Calculated properties

orthorhombic GeS (space group Pnma), sheet, 1 layer | GGA-PBE | conduction band minimum below the vacuum level 3.28 eV; vs observed: GeS (Pnma): electron affinity = 4.11 eV (photoemission ionisation energy minus band gap)
ordered ZrS0.5Se1.5 (space group No. 8), nanosheet, 1 layer | MACE-MPA-0+D3(BJ) (machine-learned potential) | E_f -1.32 eV per atom
MnNiP (space group No. 189) | r²SCAN | DOS near EF (about ±0.4 eV) 0.562 states/eV per atom | maximum atom-resolved spin moment 2.963 Bohr magnetons
Au (111) (space group No. 229), 13.1 Å film | WC (remark: doubtful: it includes the strain energy of another functional's geometry) | surface energy σ 1.17 J m-2; vs observed: Au (fcc, Fm-3m): mean surface energy = 1.4 J/m² (solid surface tension)
ordered Mg0.2Zn0.8O (110) (space group No. 139), 8.5 Å film | r2SCAN+D3(BJ)-ATM | conduction band minimum below the vacuum level 3.38 eV; vs observed: Mg0.2Zn0.8O (P63mc): electron affinity = 3.7 eV (film, UPS and UV-vis Tauc gap)
Ga3Al3As2P4 (space group No. 8) | r²SCAN (remark: doubtful: it includes the strain energy of another functional's geometry) | E_f -0.59 eV per atom
Fe2Co2PtNi (110) (space group No. 123), 8.2 Å film | GGA-PBEsol (remark: doubtful: it includes the strain energy of another functional's geometry) | surface energy σ 2.53 J m-2
ordered Sn0.5Ge0.5O2 (space group No. 65) | LAK (remark: doubtful: it includes the strain energy of another functional's geometry) | E_f -1.91 eV per atom
Bi2O2Te (101) (space group No. 139), 7.6 Å film | r²SCAN | E_vac − E_VBM 4.33 eV
LiFe6Ge4 (10-11) (space group No. 166), 8.4 Å film | r²SCAN (remark: not the ground state) | DOS at EF 0.459 states/eV per atom | spin polarization near EF -3.78 % | maximum atom-resolved spin moment 2.547 Bohr magnetons
HfO2 (space group No. 164), nanosheet, 1 layer | LDA | E_vac − E_VBM 8.24 eV
InGaAlP3 (space group No. 44) | PET-OMat-S (machine-learned potential) (remark: without LO-TO splitting) | highest phonon wavenumber at q = 0 (without LO–TO splitting) 419 cm^-1